DFT results

USe2Br2 [C2/m]
functional: HSE06
theoretical E_gap: 2.21 eV

tetragonal lanthanum vanadate
functional: HSE06
theoretical E_gap: 4.58 eV
measured: LaVO4 (monoclinic monazite, P21/c): band gap = 3.4 eV (powder, 300 K, diffuse reflectance)

SrCaSi [F-43m]
functional: HSE06
theoretical E_gap: 0.91 eV

CaNi2Sb [No. 166]
functional: r2SCAN
theoretical E_gap: 0.00 eV